According to PBE, Sr$_{2}$FeH$_{6}$ (Fm$\bar{3}$m) has an atomic volume of 11.5 Å3/atom.
According to PBE, Cd$_{2}$TeSe (P$\bar{4}$m2) has an atomic volume of 33.0 Å3/atom.
In the lab, CuGaS2 (I-42d) shows a volume of 18.75 Å³/atom (diffraction). At the SevenNet-0 (machine-learned potential) level, CuGaS2 (P3m1) shows an atomic volume of 19.4 Å3/atom.
According to PBEsol, HfTiO$_{4}$ (I$\bar{4}$m2) has an atomic volume of 12.5 Å3/atom.
According to MACE-MPA-0 (machine-learned potential), L12 AlFe$_{3}$ (Pm$\bar{3}$m) has an atomic volume of 11.8 Å3/atom.
Measurements on KNaSe (Pnma) find a volume of 28.00 Å³/atom (diffraction). At the PET-OMAD-S (machine-learned potential) level, KNaSe (F$\bar{4}$3m) shows an atomic volume of 31.7 Å3/atom.
According to MACE-MPA-0 (machine-learned potential), InScGaN$_{3}$ (Cm) has an atomic volume of 14.1 Å3/atom.
In experiments on Ta (Im-3m), the volume is 18.01 Å³/atom (diffraction). According to PBE, Ta (Im-3m) has an atomic volume of 18.3 Å3/atom.
According to PET-OMAD-S (machine-learned potential), Ti$_{4}$HgPbC$_{2}$ (P$\bar{6}$m2) has an atomic volume of 14.8 Å3/atom.
According to PBE+D3(BJ), ZrSnSe$_{2}$Te$_{2}$ (P2/m) has an atomic volume of 28.6 Å3/atom.
According to PBEsol, ZrReSi (P$\bar{6}$2m) has an atomic volume of 15.7 Å3/atom.
According to PET-OMat-S (machine-learned potential), Fe2Co (Fmmm) has an atomic volume of 11.5 Å3/atom.